First-principles data

Task: estimate the GGA-PBEsol result for orthorhombic InTi₂Hf₂ (Pmmm, no. 47) (ε_biax = +1% in the (001) plane).
Answer: volume 19.7 Å³/atom

Task: estimate the r²SCAN result for ScAg2O4 (I41/a) (+2% biaxial strain in the (001) plane).
Answer: volume 11.8 Å³/atom

Q: What does PET-OMat-S (machine-learned potential) give for monoclinic LaZnSrBaTe₄ (P2/m, no. 10)?
A: The volume is 36.0 Å³/atom.

Task: estimate the PET-MAD-S 1.6 (machine-learned potential) result for zinc blende MgSe (sheared by +3.38% between the [001] and [110] axes).
Answer: strain energy per atom 2.563 meV per atom and shear stress component 0.897 GPa

Q: What does HSE give for tetragonal SnZrS₄ (P4̄m2, no. 115) (-1% axial strain in the [001] direction)?
A: The average transverse strain is 0.296 %.

Task: estimate the PET-OMAD-S+D3(BJ) (machine-learned potential) result for BeBr2 (Ibam).
Answer: volume 24.4 Å³/atom
In the lab, it shows a volume of 26.77 Å³/atom (diffraction).

Q: What does DD-PBE0+SOC give for triclinic C₁₈H₁₂ClN₃O₃ (P1̄, no. 2)?
A: The calculated E_g (direct) is 4.328 eV.

Q: What does r²SCAN give for B2 RuTa (at 4.5 GPa)?
A: The lattice parameter a is 3.142 angstrom, the crystal density is 15.10 g cm⁻³, the average nearest-neighbor distance is 2.721 angstrom, the smallest first-neighbour distance of tantalum is 2.721 angstrom, the distance from Ta to its farthest first-shell neighbor is 2.721 angstrom and the (V − V_0)/V_0 is -1.609 %.
Experimentally, RuTa (L1_0, P4/mmm) at ambient pressure has a density of 14.83 g/cm³. Experimentally, RuTa (Pm-3m) at ambient pressure has a = 3.187 Å (diffraction).

Task: estimate the PET-OMat-S (machine-learned potential) result for orthorhombic Zn₄FeMn (Immm, no. 71) (sheared by +2.25% between the [100] and [001] axes).
Answer: strain energy per atom 1.046 meV per atom and shear stress component 1.077 GPa

Task: estimate the PET-OMat-S (machine-learned potential) result for triclinic Sn₃In₃Pd₄ (P1̄, no. 2).
Answer: transverse acoustic velocity v_T in polycrystalline form 1.601 km s⁻¹ and Debye temperature derived from elastic moduli 194.1 K

Task: estimate the SOGGA11-X result for MgBeSnPbAs4 (C2).
Answer: calculated E_g (direct) 2.254 eV

Task: estimate the r²SCAN result for Sc2GaAl3 (R-3m).
Answer: volume 17.7 Å³/atom